CaNi2O4 [Pbcm, #57] was studied in harmonic phonons (r²SCAN, with PBEsol+U's Born charges), where its r2SCAN zero-point vibrational energy equals 69.1 meV atom⁻¹, its max. phonon freq. (r2SCAN) equals 663 cm-1, its softest cell-doubling zone-boundary phonon in r2SCAN (imaginary frequencies given as negative) equals 65 cm-1, its first phonon band gap edge ratio from r2SCAN (upper/lower, 1 when there is no gap) equals 1 and its volumetric lattice heat capacity CV/V at 298 K from r2SCAN harmonic phonons equals 3.13 MJ/(m³·K).

The (01-12) surface of Te3Se3 [R-3] was studied in r²SCAN+rVV10, where its ionization energy equals 5.26 eV.

Within r2SCAN, B4NiSm [Cmmm, #65] is found to have a shear modulus μ of 144 GPa and an E of 347 GPa.

O6Rh2V [P4_2/mnm, #136] was studied in r2SCAN, where its E_f equals -1.53 eV atom⁻¹.

Within r2SCAN, N2ScTi [R-3m, #166] (wavelength: 633, thickness: 10) is found to have a smallest principal plasma frequency ħω_p of 5.61 eV, a middle principal plasma frequency normalised by the highest of 1, a transparency bandwidth above the lowest plasmon energy of 0.00 eV, a reflectivity at 633 nm of 25 %, a plasmonic FOM (−Re ε/Im ε) at 633 nm of 0.09 and a L* value of 51.

Within optB86b-vdW, AsAuBiIn [P-3m1, #164] is found to have a ρ of 7.25 g/cm^3, an energy above the lowest-energy combination of other phases of 347 meV atom⁻¹ and a D(EF) of 0.25 per eV per atom.

Within r²SCANh, rhombohedral perovskite AlLaO3 is found to have a cell volume per atom of 10.8 Å³/atom. Experimentally, AlLaO3 (R-3c) has a volume of 10.85 Å³/atom (diffraction).

Within HSE06, LaO4Ta [P2/c, #13] is found to have a theoretical band gap of 5.55 eV.

Within TASK, InIrNa2S4 [R-3m, #166] is found to have a theoretical band gap of 2.05 eV.

CaLa2O9Ti2Zn [P2_1/c, #14] (gap: HSE06, wavelength: 589, thickness: 500) was studied in r²SCAN with independent particles and HSE06's gap, at 589 nm, where its refractive index at 589 nm (for photon energies below the direct gap) equals 2.21 and its optical birefringence at λ = 589 nm (provided ħω is below the direct bandgap) equals 0.013.

InS2SbSe [R-3m, #166] was studied in r²SCAN+rVV10, where its ρ equals 5.16 g/cm^3, its energy above the lowest-energy combination of other phases equals 64 meV atom⁻¹ and its E_coh per atom equals 3.32 eV atom⁻¹.

thoreaulite (O6SnTa2) was studied in r²SCANh (remark: without LO-TO splitting), where its maximum zone-center phonon frequency (no LO-TO splitting) equals 932 cm-1.

CoMn4N5 [I4/m, #87] was studied in r2SCAN, where its theoretical band gap equals 0.00 eV.

PbSe [R-3m, #166] was studied in rev-vdW-DF2, where its E_f equals -0.34 eV atom⁻¹. Measurements on PbSe (Fm-3m) find a formation enthalpy of -24.6 kcal/mol (298 K).

Mg6S8Sn [Fm-3m, #225] was studied in HSE06, where its theoretical smallest valence-to-conduction band separation at the same k-point equals 2.50 eV, its ρ equals 3.05 g/cm^3 and its energy above the lowest-energy combination of other phases equals -2 meV atom⁻¹.

Li2BaGeSe4 [I-42m] (temperature: 300, bands: hse06, carriers: holes, doping: 19) was studied in phonons at Γ and the response to a field (r²SCAN+rVV10), where its static dielectric constant used in AMSET equals 9.1 and its effective polar optical phonon energy ħω_po equals 27 meV.